DFT results

hcp Ag (P63/mmc), started as hcp | SCC-DFTB (tight binding) | volume 19 Å³ per atom [lab value: volume 17.81 Å³/atom (diffraction)]